According to PET-OMat-S+D3(BJ) (machine-learned potential), orthorhombic AgAuCa2Te6Y2 (space group Amm2) (-2% biaxial strain in the (001) plane) has a volume per atom of 27.3 Å³ per atom.
At the r2SCAN level, orthorhombic HgMg3Te4 (space group Amm2) (+2% uniaxial strain along [001]) shows a theoretical minimum direct energy gap of 1.262 eV.
According to PBEsol, orthorhombic AgNb2 (space group Fmmm) has a mass density of 9.509 g/cm3, a mean nearest-neighbor separation of 2.743 Å, a unit-cell parameter a of 3.405 Å, a unit-cell parameter b of 4.301 Å, a lattice constant c of 14.01 Å and a ⟨dNN⟩ (Ag site, 12-fold coordination) of 2.944 Å.
According to r2SCAN+D3(BJ), VF2Cl2 (space group P2/c) (at 6 GPa) (remark: doubtful: two programs disagree under rVV10) has a unit-cell parameter b of 7.180 Å, a shortest bond length from F to its first coordination sphere of 1.860 Å and a largest F–ligand distance in the first coordination shell of 1.860 Å.
According to r2SCAN, tetragonal Al3CoNiRu (space group P4mm) (+2% biaxial strain in the (001) plane, other dimensions held) has a phonon-limited basal-plane resistivity at 300 K of 9.715 micro-ohm cm, a 300 K lattice-scattering resistivity along c of 10.24 micro-ohm cm, a λ of 0.151 and an electronic mean free path ℓ at 300 K of 22.13 nm.
At the PBEsol level, β-trisilicon tetranitride (space group P6_3/m) (+2.25% shear strain between [0001] and [11-20]) shows an E_strain of 1.597 meV atom⁻¹ and a shear stress of 2.172 GPa.
At the DD-r2SCANH level, rhombohedral Pb4SSe2Te (space group R3m) (at 2 GPa) shows a theoretical minimum direct energy gap of 0.834 eV.
At the HSE06 level, rhombohedral Cd4HgSe5 (space group R3m) shows a unit-cell parameter a of 4.350 Å, a lattice constant c of 53.24 Å, a mass density of 5.966 g/cm3, a mean nearest-neighbor separation of 2.662 Å, a shortest bond length from Cd to its first coordination sphere of 2.660 Å and a largest Cd–ligand distance in the first coordination shell of 2.664 Å.
At the WC level, rhombohedral In2SY2 (space group R-3m) (+2% biaxial strain in the (0001) plane) shows an electronic DOS in a window of about ±0.2 eV centered on the Fermi energy of 0.651 states/eV per atom.
At the PBE0 level, MgGeN2 (space group P3m1) shows a theoretical minimum direct energy gap of 2.180 eV. In experiments on MgGeN2 (Pna21), the band gap is 4.28 eV (film, optical transmittance).
At the r2SCAN level, tetragonal AuNbZr2 (space group P4/mmm) shows a theoretical energy gap of 0.00 eV.
At the HSE06 level, hexagonal CoIrV (space group P6_3/mmc) (+0.75% biaxial strain in the (0001) plane) shows a theoretical energy gap of 0.00 eV.